Calculated properties

PBE+D3(BJ) gives ZrSnS3Se (space group No. 156) (under uniaxial strain of -0.75% in the [1-100] direction) (remark: doubtful) a mean electron effective mass of 0.43 electron masses.
LDA (VWN) gives Cd6SSe5 (space group P3m1) a calculated smallest direct gap of 0.407 eV.
DFT (PBEsol) gives EuGeN2 (space group P3m1) (-1.2% uniaxial strain along [1-100]) a volume of 15.3 Å³ per atom.
DFT (PBE) gives Lu2SiO5 (space group P21/c) (-2.25% biaxial strain in the (001) plane) a calculated smallest direct gap of 4.830 eV. In the lab, unstrained Lu2SiO5 (C2/c) shows an optical gap of 6.6 eV (8 K).